First-principles data

Compound & Space group & Case & experiment & Theory & Calculated band-gap energy [eV] \\
\hline
BaSWO6 & P3 & - & - & HSE06 & 4.67 \\
Fe6InPb5 & Imm2 & - & - & r2SCAN & 0.00 \\
In2GaAlP4 & Pm & - & Al0.25Ga0.25In0.5P (alloy, F-43m): band gap 2.25 eV (disordered alloy, at direct-indirect crossover composition) & HSE06 & 1.78 \\
TiP2O6F2 & P-3m1 & +1.5% biaxial strain in the (0001) plane & - & optB88-vdW & 2.29 \\
CuPS3 & P42/mnm & uniaxial strain ∥ [001]: +1.2% & unstrained CuPS3 (P42/mnm): band gap 2.2 eV (298 K, UV-vis diffuse reflectance) & DD-r2SCANH & 2.41 \\
MgZn3Te4 & P-43m & - & MgZn3Te4 (alloy, F-43m): band gap 2.4 eV (UV-vis-NIR transmittance) & r2SCAN & 1.89 \\
FeIrSi8 & Cmmm & - & - & HSE12s & 0.00 \\
Cu2PbTe3 & Cm & - & - & HSE06 & 0.00 \\